Measurements on B2 Na3 O6 Sc1 (P21/c) find a volume of 11.13 Å³/atom (153 K, diffraction). Calculations on B2 Na3 O6 Sc1 [P312] with r²SCAN yield a V/N of 11.7 Å3/atom.
Calculations on As1 Ga1 Ni2 [Pmn2₁] (no spin) with r²SCAN yield a V/N of 13.4 Å3/atom.
Calculations on Cl2 H4 Li1 N1 [Pna2₁] with GGA-PBEsol yield a V/N of 15.2 Å3/atom.
Calculations on As1 Ba2 Cu1 F2 [P6₃/mmc] with r²SCAN yield a V/N of 22.5 Å3/atom.
With r2SCAN+rVV10, we obtain for Ga3 P3 S10 Se2 [P1] a V/N of 22.7 Å3/atom.
Calculations on Sr3Hg [Cmcm] with r²SCAN yield a V/N of 44.6 Å3/atom.
As measured, NaOH (P21/m) has a volume of 10.98 Å³/atom (diffraction). Calculations on sodium hydroxide [R3m] with PBE0 yield a V/N of 11.7 Å3/atom.
Calculations on WTeO6 [R-3] with r²SCAN yield a V/N of 12.2 Å3/atom.
Calculations on Na2 Tl5 Tm1 [P4/mmm] with r²SCAN yield a V/N of 26.7 Å3/atom.
Calculations on Cl1 P1 S1 [Cm] with r2SCAN+D4 yield a V/N of 28.3 Å3/atom.
With r²SCAN, we obtain for K5 Na2 Se1 [P3̄m1] a V/N of 57.3 Å3/atom.
In the lab, Cu2S (P43212) shows a volume of 15.02 Å³/atom (diffraction). Calculations on antifluorite copper(I) sulfide with r²SCAN yield a V/N of 14.1 Å3/atom.